Simulation summary

tetragonal BeMgCd2Te4 (space group P-42m), -0.8% biaxial strain in the (001) plane
functional: DD-r2SCANH
theoretical band-gap energy: 2.7 eV

rhombohedral ZnGa4P4S (space group R3m)
functional: LDA
theoretical band-gap energy: 1.4 eV

rhombohedral SiP (silicon monophosphide) (space group R3m), +1% uniaxial strain along [1-100]
functional: r2SCAN+D3(BJ)
theoretical band-gap energy: 0.3 eV
experimental value: unstrained SiP (Cmc21): band gap = 1.71 eV

orthorhombic Ca2Au2CoNiP4 (space group C222)
functional: HSE06
theoretical band-gap energy: 0.0 eV